Computed values

CaLu$_{2}$Te$_{2}$Br$_{4}$ (C2/m) was studied in DFT-HSE06, where its calculated direct gap E$_{g}$^dir equals 2.72 eV. KNbSe$_{2}$ (P6$_{3}$mc) was studied in r2SCAN+rVV10, where its V/N equals 22.6 A^3/atom. Experimentally, KNbSe2 (P63/mmc) has a volume of 22.34 Å³/atom (diffraction). Within DFT-HSE06, GaSbO4 (P21212) is found to have a formation energy from the elements of -1.62 eV atom⁻¹. Within r2SCAN+rVV10, PbGaI$_{5}$ (P4/n) is found to have an electron effective mass m* of 0.73 m_0. Within r2SCAN+rVV10, NaLiTe (P4/nmm) is found to have a formation energy from the elements of -1.17 eV atom⁻¹. Within DFT-r2SCAN, CaAgZn (Pnma) is found to have a spectral width of the hyperbolic region of 0.00 eV, a C* value in CIELAB colour space of 2, a L* of 88, an a* (+ red, − green) of -2, a CIE b* of 1 and a minimum ħω_p over polarizations of 4.50 eV. Within DFT (LDA), AlHS$_{2}$ (Pmn2$_{1}$) is found to have an attenuation length at a wavelength of 30.4 nm from time-dependent DFT of 335.8 nm, an attenuation length at a wavelength of 58.4 nm from time-dependent DFT of 21.1 nm, a TDDFT reflectance at 30.4 nm of 0.23 %, a TDDFT reflectance at 58.4 nm of 9.5 % and an α⁻¹(30.4 nm)/α⁻¹(58.4 nm) of 15.9. Li3Pd2H2F (I4/mmm) was studied in DFT-r2SCAN, where its V/N equals 9.7 A^3/atom. Within DFT-r2SCAN, RbZr$_{2}$F$_{9}$ (Pnma) is found to have a formation energy from the elements of -3.87 eV atom⁻¹. Within r2SCAN, harmonic, Li$_{3}$Cu$_{2}$SbO$_{6}$ (C2/c) is found to have a r2SCAN frequency of the lowest optical mode at Γ (negative values denote imaginary frequencies) of 79 cm-1, a highest zone-centre mode frequency from r²SCAN, neglecting LO–TO splitting of 670 cm-1, a softest cell-doubling zone-boundary phonon in r2SCAN (imaginary frequencies given as negative) of 50 cm-1, a max. imag. phonon freq. (r2SCAN, listed as negative, 0 if none) of 0 cm-1, an upper limit of the r2SCAN phonon spectrum of 679 cm-1 and a mean phonon wavenumber at the r²SCAN level of 347 cm-1. Within an independent-particle absorption spectrum (r2SCAN+rVV10, shifted to HSE06's gap), AgI$_{2}$ (C2/m) is found to have a Δn(589 nm) of 1.009, a n at 589 nm of 2.58 and a calculated absorption onset relative to the band gap of 0.60 eV. Within DFT-r2SCAN, HoCuSnCl$_{6}$ (P3) (remark: 4f levels left out) is found to have a calculated bandgap energy of 3.01 eV.